PBE gives LaSbO4 (Cmc21, #36) a computed energy gap of 2.30 eV.
HSEsol predicts that ordered Sn0.5Si0.5O2 (Cmmm, #65) has a computed energy gap of 3.97 eV.
Stillinger-Weber (force field) gives ordered Hg0.5Zn0.5Te (P-4m2, #115) (uniaxial [110] strain of -2.25%) a strain energy E_s of 1.733 meV atom⁻¹ and a uniaxial stress σ (positive in tension) of -0.784 GPa.
RPBE predicts that ZrC (P63/mmc, #194) has a volume per atom of 13.2 Å3/atom. In the lab, ZrC (Fm-3m) shows a volume of 12.98 Å³/atom (298 K, diffraction).
PBEsol gives Sc2O3 (P6/mmm, #191) a static ε_r of 13.5. In experiments on Sc2O3 (Ia-3), the static permittivity is 14.
mBJ gives brookite TiO2 (Pbca, #61) a computed minimum direct energy gap of 3.241 eV. Experimentally, TiO2 (Pbca) has a band gap of 3.0 eV (brookite).
PBE predicts that nickeline (NiAs) (P63/mmc, #194) has a volume per atom of 14.5 Å3/atom. When it is measured, the volume is 14.07 Å³/atom (diffraction).
LDA predicts that TaSnSe4 (P-6m2) has a formation energy from the elements of -0.41 eV atom⁻¹.
PBE predicts that WTeO6 (R-3, #148) (+3% equibiaxial strain in (0001)) has a lattice strain perpendicular to the (0001) planes of -1.308 %.
PBE gives scheelite-type NaO4I (I41/a) (at 3 GPa) a computed minimum direct energy gap of 1.840 eV.
PET-MAD-S 1.6 (machine-learned potential) predicts that ordered YSc0.5In0.5N2 (R3m, #160) (remark: without LO-TO splitting) has a top zone-centre optical mode of 614 1/cm.
PBEsol gives a 2D sheet of Bi2Te2Se (under an in-plane biaxial strain of +1%) a strain energy E_s of 1.436 meV atom⁻¹ and an avg. in-plane σ_2D (tension > 0) of 0.748 N/m.
PBE gives H-LaBO3 (P21/m, #11) (uniaxial [001] strain of +1%) a largest O–ligand distance in the first coordination shell of 1.384 Å and an average strain perpendicular to the loading direction of -0.226 %.
PET-OMAD-S (machine-learned potential) predicts that Ni2Ge (P63/mmc) (+1% uniaxial strain along [0001]) has a strain energy E_s of 0.803 meV atom⁻¹ and a uniaxial stress σ (positive in tension) of 2.235 GPa.
r2SCAN+rVV10 predicts that MoRuN2 (R-3m, #166) has a density of electronic states g(E) within roughly 0.2 eV on either side of the Fermi level of 0.723 states/eV per atom and an average Fermi velocity of 4.437 10⁵ m/s.
rev-vdW-DF2 gives S (P3221) (+0.75% biaxial strain in the (0001) plane) an effective mass of electrons of 0.61 m₀.
rev-vdW-DF2 predicts that ReWS4 (P-6m2, #187) has a density of electronic states g(E) within roughly 0.2 eV on either side of the Fermi level of 0.576 states/eV per atom, a spin polarization around the Fermi energy of 11.91 % and a largest local magnetic moment (spin contribution) of 0.310 μB.
PBE+D3(BJ) predicts that PtSeTe (P3m1) has a unit cell dimension a of 3.925 Å, a unit-cell parameter c of 4.894 Å, a volumetric mass density of 10.21 g cm⁻³ and a mean nearest-neighbour distance of 2.610 Å.
r²SCAN gives rock-salt TaC (Fm-3m) a volume per atom of 11.1 Å3/atom. As measured, TaC (Fm-3m) has a volume of 11.04 Å³/atom (diffraction).
vdW-DF-C09 predicts that ordered Ga1.5Sc0.5BN3 (P3m1, #156) has a computed energy gap of 0.00 eV.
PBE+D3(BJ) predicts that ReMoS2Te2 (P3m1, #156) (-1.5% equibiaxial strain in (0001)) has a volume per atom of 19.6 Å3/atom.
rev-vdW-DF2 gives Co2PtSi6 (P-3m1, #164) a formation energy from the elements of -0.44 eV atom⁻¹.
PBE predicts that FeNiSi2O6 (R-3) (-1% biaxial strain in the (0001) plane) has a magnetization M of 0.60 μB per atom.
LDA gives BaNiHfO4 (I4mm) (remark: doubtful) a density of electronic states g(E) within roughly 0.2 eV on either side of the Fermi level of 0.261 states/eV per atom.